Crystal & Symmetry & System & Theory & Result & observed \\
\hline
WSb2S & C2/m & (010) surface, 6.4 Å film & r2SCAN & avg. NN distance r_NN 2.541 angstrom; slab thickness between the outermost nuclei 5.220 angstrom; min. internuclear distance 2.247 angstrom & - \\
BaHfAs2 (11-20) & No. 166 & film 6.0 angstroms in thickness & PBEsol & E_vac − E_F 3.41 eV & - \\
AgAlS2 & P3m1 & - & evGW@r²SCAN & computed largest gap near E_F 3.058 eV; computed highest occupied to lowest unoccupied eigenvalue gap 3.058 eV & AgAlS2 (I-42d): band gap 3.13 eV (single crystal, room-temperature gap) \\
YScSe2 & R3m & (11-20) surface, 9.6 Å film & HSE06 & E_vac − E_F 3.09 eV & - \\